{"compound": "Lu2NbO5(OH)", "space_group": "Cc", "method": "r²SCAN", "mean atomic volume [A^3/atom]": 12.0}
{"compound": "monoclinic HfO2", "system": "no spin", "method": "GGA-PBE", "mean atomic volume [A^3/atom]": 11.8, "experimental value": "HfO2 (P21/c): volume 11.53 Å³/atom (diffraction)"}
{"compound": "LuAsS", "space_group": "P4/nmm", "method": "r²SCAN", "mean atomic volume [A^3/atom]": 19.6}
{"compound": "Rb3TaMn2As4", "space_group": "Cm", "method": "r2SCAN+rVV10", "mean atomic volume [A^3/atom]": 29.0}
{"compound": "RhIr3B4", "space_group": "P63/mmc", "method": "r²SCAN", "mean atomic volume [A^3/atom]": 10.3}
{"compound": "K2NaBiO4", "space_group": "P2/c", "method": "GGA-PBE", "mean atomic volume [A^3/atom]": 16.2}
{"compound": "RbLa2TaO6", "space_group": "P-31m", "method": "HSE", "mean atomic volume [A^3/atom]": 22.4}
{"compound": "GeHF3", "space_group": "R3m", "method": "rev-vdW-DF2", "mean atomic volume [A^3/atom]": 15.2}
{"compound": "Pb2TiSiO6", "space_group": "Pmn21", "method": "r²SCAN", "mean atomic volume [A^3/atom]": 16.5}
{"compound": "ordered Rb0.5Na0.5LuSe2", "space_group": "R-3m", "method": "r2SCAN+rVV10", "mean atomic volume [A^3/atom]": 26.4}
{"compound": "Ta2CTe2", "space_group": "P-3m1", "method": "GGA-PBE", "mean atomic volume [A^3/atom]": 21.1}
{"compound": "Sr2CdPb", "space_group": "Fm-3m", "method": "r²SCAN", "mean atomic volume [A^3/atom]": 33.6}
{"compound": "BaCr2P2", "space_group": "I4/mmm", "method": "r²SCAN", "mean atomic volume [A^3/atom]": 20.6}
{"compound": "AgSnF6", "space_group": "P-1", "method": "GGA-PBE", "mean atomic volume [A^3/atom]": 16.5, "experimental value": "volume 14.73 Å³/atom (diffraction)"}
{"compound": "Na2CdO2", "space_group": "Cc", "method": "HSE", "mean atomic volume [A^3/atom]": 14.9}
{"compound": "MgFe(CN)4", "space_group": "Cmmm", "method": "r²SCAN", "mean atomic volume [A^3/atom]": 13.5}